## Mo6 W1 [Fmmm], -1% biaxial strain in the (010) plane
PET-MAD-S 1.6 (machine-learned potential) results
volume: 16 Å3/atom

## Hf1 O4 W1 [Cmmm], at 8 GPa
PBE results
volume: 12 Å3/atom

## 3R-MoSSe, +2% uniaxial strain along [11-20]
MACE-MPA-0+D3(BJ) (machine-learned potential) results
volume: 19 Å3/atom

## Ge1 O4 Si1 [Pmma]
PBE results
volume: 19 Å3/atom

## R8 Sn
PBEsol results
volume: 30 Å3/atom
expt.: Sn (I41/amd): volume 27.05 Å³/atom (diffraction)

## Si2 Ti1 Zr1 [P2_1/m], +1% biaxial strain in the (010) plane
MACE-MPA-0 (machine-learned potential) results
volume: 17 Å3/atom

## Cr2AlC MAX phase
PBEsol results
volume: 11 Å3/atom

## GeSc2Te4 [Cmme]
PET-OMat-S (machine-learned potential) results
volume: 29 Å3/atom

## S2 Se6 Ta1 W3 [Pm], -0.75% uniaxial strain along [001]
LDA results
volume: 19 Å3/atom

## Nb2 O5 [Pbam]
PBEsol results
volume: 17 Å3/atom
expt.: Nb2 O5 (C2/c): volume 11.91 Å³/atom (diffraction)

## La1 Mg1 O4 Ti1 [I4mm]
r2SCAN results
volume: 12 Å3/atom

## As1 Nb1 P1 Ta1 [Cm], -1.5% biaxial strain in the (010) plane
SevenNet-l3i5 (machine-learned potential) results
volume: 17 Å3/atom